- Tc-Al compound TcAl6 (space group Cmcm): r2SCAN bulk modulus B_0 117 GPa
- monoclinic AlNbO4, (110) surface plane: r2SCAN surface energy γ 0.8 J m-2
- NaGeTe2 (space group P-1), (100) surface plane: r²SCAN+rVV10 surface energy γ 0.3 J m-2
- Ag2CuAsO4 (space group P1): DD-r²SCANH with spin-orbit coupling computed band gap 1.2 eV
- SrZrSe3 (strontium zirconium selenide) (space group Pnma): r²SCAN+rVV10 formation enthalpy -1.9 eV/atom
- Tl6CdBr8 (thallium cadmium bromide) (space group Fm-3m): r²SCAN+rVV10 ρ 5.85 g/cc, signed distance to the hull of all other phases (positive above) 54 meV per atom, atomisation energy per atom 2.75 eV/atom
- BaCu2Se2 (barium copper selenide) (space group Pnma): an optimally tuned hybrid with spin-orbit coupling computed band gap 2.0 eV [lab value: band gap = 1.63 eV (diffuse reflectance)]
- Cs2Mo3O10 (space group C2/c): r2SCAN energy of the self-trapped hole level above the valence band maximum 2.21 eV, self-trapped hole (STH) binding energy 0.81 eV, energy level above the VBM of a hole self-trapped on O 2.21 eV
- HfTe4 (hafnium telluride) (space group P4/mcc), (110) surface plane: r2SCAN vacuum work function 4.5 eV
- Y3CuO6 (yttrium copper oxide) (space group P-1), (1-10) surface plane: r2SCAN surface energy γ 1.0 J m-2
- rocksalt NbC, dilute solid solution of boron: r2SCAN solution energy of B on the C site -0.01 eV, heat of solution of boron on the carbon sublattice at the solubility limit 0.57 eV, change in supercell volume on replacing one carbon atom with boron 1.8 Å3
- TlCu3Se2 (thallium copper selenide) (space group C2/m), (001) surface plane: r2SCAN E_vac − E_VBM 3.5 eV